First-principles data

Crystal & Symmetry & Case & lab value & Theory & Remark & Volume per atom [Å³ per atom] \\
\hline
NiCoSi2 & P4/mmm & - & - & TPSS & - & 10.7 \\
SiO$_2$ & No. 182 & - & SiO2 (P3121): volume = 12.56 Å³/atom (diffraction) & DFT (LDA) & - & 14.7 \\
SnGe$_3$ (tin germanide) & No. 164 & +3% biaxial strain in the (0001) plane & - & DFT-PBE & - & 28.5 \\
CsCl-type AuLi & - & +2% biaxial strain in the (111) plane & - & DFT-r2SCAN & doubtful & 15.0 \\